Benchmark for Cs2AgZn(SCN)5 (Pmn21)

Volume: calculated: r²SCAN 22.74 Å³/atom; r2SCAN+rVV10 21.51 Å³/atom | measured: 22.55 Å³/atom (293 K, diffraction)